Computed values

compound  space group  system  functional  remark  result  measured
gadolinium palladium antimonide (Gd₂PdSb₄)  P4̄m2, No. 115  -  DFT (r2SCAN)  -  rigidity modulus 29 GPa; Young's modulus 76 GPa  -
Ti₄CO₅  C2/m, No. 12  (112̄) surface plane  DFT (r2SCAN)  -  work function 3.5 eV  -
Cu₂SiSeS₂  Imm2, No. 44  -  r²SCAN+rVV10  -  E_form -0.5 eV per atom  -
cadmium zinc sulfide (CdZn₂S₃)  C222₁, No. 20  -  DD-r²SCANH with spin-orbit coupling  -  DD-r2SCANH minimum direct gap minus fundamental gap 0.00 eV  -
strontium ruthenium oxide (Sr₂Ru₃O₁₀)  C2/m, No. 12  -  r²SCAN+rVV10  -  atomic volume 13 Å3/atom  -
brownmillerite AlMnCa₂O₅  -  -  DFT (r2SCAN)  -  rigidity modulus 68 GPa; Young's modulus 175 GPa  -
HfVO4  C2/m  (010) surface  DFT (r2SCAN)  -  surface formation energy 1.0 J m⁻²  -
Mg2ZrIr3  Cmmm  -  DFT-PBEsol  -  atomic volume 16 Å3/atom  -
intermetallic V₂Cu  Immm, No. 71  (001) surface plane  DFT (r2SCAN)  -  surface formation energy 2.3 J m⁻²  -
D022 Pd₃Nb  I4/mmm, No. 139  -  DFT (r2SCAN)  -  magnetization M 0.0 Bohr magnetons per atom  -
BaCa₂C₂O₆F₂  Cmcm, No. 63  -  hybrid DFT (HSE06)  -  calculated minimum direct energy gap 6.83 eV; calculated band gap with SOC 6.76 eV  -
Hg₈Sr₈SeS₁₅  P1, No. 1  -  DFT (r2SCAN)  -  calculated band gap with SOC 2.29 eV  -
y-Y₂Si₂O₇  -  H interstitial  the study of a defect (r²SCAN, against HSE06's band edges)  -  defect formation enthalpy at mid-gap E_F under the growth conditions most favourable to the defect 1.41 eV  -
titanium aluminum carbide (Ti₃AlC₂)  P6₃/mmc, No. 194  dilute solid solution of phosphorus  DFT (r2SCAN)  -  enthalpy of solution of P -1.49 eV; heat of solution of phosphorus at its solubility limit 0.79 eV; P-induced volume change per dopant atom -5.3 Å³  -
Sr2NiWO6  I4/m  neutral Ni vacancy, Ni-rich  r²SCAN+U  -  formation energy E_f 4.8 eV  -
niobium nitride (Nb₃N₂)  R3̄c, No. 167  (112̄3) surface plane  DFT (r2SCAN)  -  work function 3.9 eV  -
intermetallic NaPtCu  Imma, No. 74  -  r²SCAN+rVV10  -  mass per unit volume 9.73 g/cm3; E_compound − E_competing phases -7 meV per atom; cohesive energy 4.01 eV per atom; total density of states (TDOS) at E_F 0.36 per eV per atom  -
intermetallic TaNi₂  Fd3̄m, No. 227  NM calculation  DFT (r2SCAN)  -  rigidity modulus 106 GPa; Young's modulus 277 GPa  -
barium calcium gallium oxide (BaCaGa₄O₈)  Imm2, No. 44  -  DFT (r2SCAN)  -  rigidity modulus 45 GPa; Young's modulus 116 GPa  -
strontium niobium oxide (Sr₂NbO₄)  I4/mmm, No. 139  (001) surface plane, slab: large  DFT (r2SCAN)  -  r²SCAN ΔE_ads(F) -3.094 eV  -
intermetallic Fe₈Al  R3̄, No. 148  (224̄3) surface plane  DFT (r2SCAN)  -  surface formation energy 2.4 J m⁻²  -
FeSi2  P4/mmm  dilute Mg solute  DFT (r2SCAN)  -  enthalpy of solution of Mg 0.62 eV; heat of solution of magnesium at its solubility limit 0.88 eV; Mg-induced volume change per dopant atom 6.0 Å³  -
Ga₂GeTe  I4̄2d, No. 122  -  r²SCANh  -  E_form -0.3 eV per atom  -
monoclinic Mo₃Gd₂O₁₂  -  -  r²SCAN+U+rVV10, at 300 K with vibrations  -  r2SCAN+U volume at 300 K including vibrational effects 13.65 Å3/atom  volume 13.74 Å³/atom (300 K, diffraction)
ordered TbTe₀.₂₅S₀.₇₅  P6₃/mmc, No. 194  -  DFT (r2SCAN)  4f moments left out  magnetization M 0.0 Bohr magnetons per atom  -
lutetium gallium oxide (LuGaO₃)  P6₃/mmc, No. 194  (202̄1) surface plane  DFT (r2SCAN)  may be polar  surface formation energy 1.3 J m⁻²  -
Al4Sb3As  I-42m  -  r²SCAN+rVV10  -  rigidity modulus 35 GPa; Young's modulus 88 GPa  -
holmium indium telluride (HoInTe₂)  R3̄m, No. 166  -  r²SCAN+rVV10  -  equilibrium crystal shape (ECS) elongation 1; flatness of the Wulff polyhedron 1.78; Wulff area ratio A_{hkl}/A_total for the dominant form 42 %; average surface energy of the equilibrium crystal shape 0.39 J m⁻²; formation energy of a 5 nm nanoparticle -1.014 eV per atom; particle sphericity from the Wulff construction 0.86  -
terbium selenide (Tb₅Se₄)  R3̄m, No. 166  (0001) surface plane  DFT (r2SCAN)  -  work function 3.5 eV  -
ThCr2Si2-type Co₂SmSi₂  -  -  DFT (r2SCAN)  -  mass per unit volume 7.23 g/cm3; E_compound − E_competing phases -82 meV per atom; total density of states (TDOS) at E_F 0.46 per eV per atom  -
iron gallium silicide (Fe₅Ga₂Si)  I4/mmm, No. 139  -  DFT (r2SCAN)  -  rigidity modulus 73 GPa; Young's modulus 190 GPa  -
copper mercury telluride (CuHg₂Te₃)  Imm2, No. 44  -  DFT (r2SCAN)  -  mass per unit volume 7.49 g/cm3; E_compound − E_competing phases 25 meV per atom; cohesive energy 2.08 eV per atom; total density of states (TDOS) at E_F 0.46 per eV per atom  -